Simulation summary

## SnCd5Se3TeS2 (Cm)
optB88-vdW results
calculated band gap: 0.00 eV

## ZrNbSi2 (P-6m2, hexagonal), at 5 GPa
HSE12 results
calculated band gap: 0.00 eV

## L10 VRh, +3.38% shear strain between [110] and [001]
HISS results
calculated band gap: 0.00 eV

## NaAgBaFeV2O8 (P3m1, trigonal), +2% biaxial strain in the (0001) plane
r²SCAN results
remark: doubtful: a missing or small moment may come from starting with too little spin, or none
calculated band gap: 1.38 eV

## Co2Ga2S5 (P63/mmc, hexagonal), on the lattice of Fe2Ga2S5
HSE06 results
calculated band gap: 0.00 eV

## C10H8 (P21/c, monoclinic)
DD-r2SCANH results
calculated band gap: 5.15 eV
lab value: band gap 5.0 eV (lower end of the quoted range of measured gaps)

## Bi3SbSe3 (P21/m, monoclinic)
optPBE-vdW results
calculated band gap: 0.56 eV

## O (I4/mmm, tetragonal), at 6 GPa
HSE06+D3(BJ) results
calculated band gap: 0.00 eV

## Li2SiTe3 (Imm2, orthorhombic)
r²SCAN results
calculated band gap: 0.43 eV

## Pt5Se6Te4 (P-3m1, trigonal)
HISS results
calculated band gap: 0.00 eV

## ZrRhGa (Pnma, orthorhombic)
HSE06 results
calculated band gap: 0.00 eV

## Pt3PdTe8 (R-3m, rhombohedral), on the lattice of Pt3PdSe8
r2SCAN+D3(BJ) results
calculated band gap: 0.00 eV